DFT results

## InGaAlP3 (P3m1), +2.4% uniaxial strain along [0001]
PBEsol results
remark: without LO-TO splitting
highest Γ-point phonon frequency: 419 cm^-1

## antifluorite Li2Se (Fm-3m), -2% uniaxial strain along [111]
PBEsol results
lowest zone-center optical phonon frequency (negative if imaginary): 284.8 cm^-1
mean κ<sub>lat</sub> (T = 300 K): 11.34 W m-1 K-1
phonon thermal conductivity perpendicular to the c-axis at room temperature: 10.95 W m-1 K-1
lattice contribution to the c-axis thermal conductivity at room temperature: 12.12 W m-1 K-1
κ<sub>l</sub>,avg (300 K, no isotope scattering): 12.41 W m-1 K-1

## zincblende cadmium selenide, at 2 GPa
GLLB-SC results
theoretical energy band gap: 1.5 eV
observed: CdSe (sphalerite, F-43m) at ambient pressure: band gap = 1.7 eV (300 K, direct)

## CaGa (Cmcm)
PBE results
cell volume per atom: 26 Å³/atom

## MgZnSe2 (R-3m), +1.12% shear strain between [11-20] and [0001]
r2SCAN results
energy difference ΔE with respect to the unstrained lattice: 0.260 meV atom⁻¹
shear stress τ: 0.366 GPa

## TiTaSi<sub>2</sub> (P4/mmm)
LDA results
cell volume per atom: 14 Å³/atom

## TaMo<sub>2</sub> (P-3m1)
PBEsol results
direction-averaged resistivity scaling figure of merit (ρ<sub>0λ</sub>): 7.368 10⁻¹⁶ Ω m²
bulk resistivity × MFP, basal plane: 7.649 10⁻¹⁶ Ω m²
c-axis resistivity–mean free path product: 6.864 10⁻¹⁶ Ω m²
isotropic Poisson ratio (VRH): 0.318
polycrystalline P-wave velocity: 5.562 km/s
aggregate shear-wave velocity V<sub>S</sub>: 2.873 km/s

## ordered Mo<sub>0.5</sub>W<sub>0.5</sub>Si<sub>2</sub> (Cmmm)
r2SCAN results
remark: without LO-TO splitting
highest Γ-point phonon frequency: 447 cm^-1

## CaCd<sub>2</sub>Sb<sub>2</sub> (P-3m1)
r2SCAN results
cell volume per atom: 29 Å³/atom
observed: volume = 28.44 Å³/atom (diffraction)

## rock-salt YS (Fm-3m)
MACE-MPA-0 (machine-learned potential) results
bulk modulus B<sub>0</sub>: 90 GPa
observed: bulk modulus = 93 GPa (powder, high-pressure energy-dispersive XRD)

## Al3P2Sb (I-4m2), +1.6% biaxial strain in the (001) plane
RPBE results
hole effective mass m<sub>h</sub>* harmonically averaged over directions: 0.286 m0

## NiH (Fm-3m)
PBE results
cell volume per atom: 6 Å³/atom

## ordered BaSe<sub>0.5</sub>S<sub>0.5</sub> (P4/mmm)
revTPSS results
cell volume per atom: 35 Å³/atom

## ScAg<sub>2</sub> (I4/mmm), on the lattice of ScCu2
r2SCAN results
theoretical energy band gap: 0.0 eV

## CdCu<sub>2</sub>S<sub>2</sub> (I4/mmm)
PBEsol results
lowest zone-center optical phonon frequency (negative if imaginary): 13.91 cm^-1

## rhodium dioxide (RhO<sub>2</sub>) (P4<sub>2</sub>/mnm), -4.5% biaxial strain in the (110) plane, other dimensions held
PBE results
electronic DOS in a window of about ±0.2 eV centered on the Fermi energy: 0.561 states/eV per atom
energy difference ΔE with respect to the unstrained lattice: 101.3 meV atom⁻¹
mean biaxial stress (tension positive): -38.15 GPa